Calculated properties

tetragonal spinel ZnV2O4, ε_biax = +2% in the (100) plane
functional: BEEF-vdW
total magnetic moment per atom: 0.00 Bohr magnetons per atom

chromium diantimonide [#34]
functional: LDA
mean density of states in a window of roughly ±0.4 eV centred on E_F: 0.503 states/eV per atom
maximum spin magnetic moment on a single atom: 2.236 Bohr magnetons
lab value: CrSb2 (Pnnm): ordered moment = 1.94 μB (for Cr, by neutron diffraction)